SOGGA11 run on BaSiN2 (I-42d), +2.4% biaxial strain parallel to (110), zero out-of-plane strain finished: strain energy per atom = 12.19 meV/atom, mean in-plane stress σ∥ (positive = tensile) = 5.819 GPa
r2SCAN run on TiNiGe (Pnma) finished: V/N = 13.7 Å^3/atom
r2SCAN run on In6NP5 (Pmm2) finished: lowest q = 0 optical phonon frequency ν_opt (minus sign if imaginary) = 49.51 cm^-1
MACE-MPA-0 (machine-learned potential) run on MgAg2GeO4 (I-4) finished: formation energy per atom = -1.47 eV per atom
r2SCAN run on ZrAgGa2 (P4/mmm), under 1.5 GPa pressure finished: cell length a = 4.191 Å, c lattice constant = 3.937 Å, crystallographic density Dx = 8.132 g/cc, mean NN distance = 2.875 Å
LDA run on TiS (P-6m2), under +2.25% shear between [1-100] and [0001] finished: average DOS within approximately ±0.2 eV of the Fermi level = 0.197 states/eV per atom, average Fermi velocity = 2.232 10⁵ m/s, strain energy per atom = 3.756 meV/atom, tangential stress = 3.828 GPa
r2SCAN run on B4N3P (Cm), -1.5% biaxial strain parallel to (001), zero out-of-plane strain finished: mean NN distance = 1.605 Å, shortest N–neighbor distance in the first coordination shell = 1.550 Å, largest N–ligand distance in the first coordination shell = 1.696 Å
HSE06 run on ordered YMo0.5W0.5O4 (C2) (remark: doubtful: the cell and its end members may not have kept one structure) finished: energy relative to the composition-weighted average of YWO4 and YMoO4 in their C2/c forms = -49.72 meV/atom
SevenNet-l3i5 (machine-learned potential) run on SrMn2Sb2 (P-3m1), -2% (0001) biaxial strain (remark: not the ground state) finished: V/N = 27.8 Å^3/atom
PBEsol run on NiZnSi (Pmmm) finished: formation energy per atom = -0.23 eV per atom
DSH run on Ta2O5 (Cmmm), under +3% shear between [001] and [100] finished: calculated Eg^dir = 5.196 eV; vs expt.: unstrained Ta2O5 (Amm2): band gap 4.0 eV (powder, diffuse reflectance)
SevenNet-0 (machine-learned potential) run on DyMn2O6 (P-31m) (remark: not the ground state) finished: lowest q = 0 optical phonon frequency ν_opt (minus sign if imaginary) = 120.1 cm^-1
PBEsol run on InAl2NAs2 (P3m1), -1.5% biaxial strain parallel to (0001), zero out-of-plane strain finished: strain energy per atom = 5.853 meV/atom, mean in-plane stress σ∥ (positive = tensile) = -3.144 GPa
MACE-MPA-0 (machine-learned potential) run on 4H-Ag, [11-20] axis strained by +2.4%, remaining dimensions unchanged finished: strain energy per atom = 3.431 meV/atom, uniaxial tensile stress (negative in compression) = 2.395 GPa
r2SCAN run on LiAgB2Se4 (I-4) (remark: without LO-TO splitting) finished: ω_max(Γ) = 592 cm^-1
MEAM (force field) run on Mn3FeCo2Ni2 (C222) finished: bulk modulus K = 171 GPa
HSE06+D3(BJ) run on LaI3 (Cmcm) finished: formation energy per atom = -2.14 eV per atom; vs expt.: formation enthalpy -167.4 kcal/mol (298 K)
PBEsol run on CdZn6S7 (R3m) finished: polarization-averaged long-wavelength refractive index = 2.485
r2SCAN run on KRbCdZn2Se4 (Cm) finished: crystallographic density Dx = 4.707 g/cc, mean NN distance = 2.707 Å, cell length a = 16.20 Å, lattice constant b = 4.039 Å, c lattice constant = 7.789 Å, conventional-cell β = 108.9 degrees
PBEsol run on WInO4 (Cmmm), +1% biaxial strain in the (001) plane finished: V/N = 12.2 Å^3/atom
DD-r²SCANH run on wurtzite GaN (P63mc), +1% biaxial strain in the (10-10) plane finished: calculated band gap Eg = 3.34 eV; vs expt.: unstrained GaN (wurtzite, P63mc): band gap 3.4 eV (at Γ)
PBEsol run on Li2MgPbSe4 (I-4) finished: θD from the mean sound velocity = 175.1 K
r2SCAN run on HfTaTi2N2 (Pm) finished: average DOS within approximately ±0.2 eV of the Fermi level = 0.432 states/eV per atom, direction-averaged ωp = 3.251 eV, (ρλ)_avg over directions = 17.54 10⁻¹⁶ Ω m²
HSE06 run on LuO3 (Cmcm), +2% biaxial strain parallel to (001), zero out-of-plane strain finished: calculated band gap Eg = 0.00 eV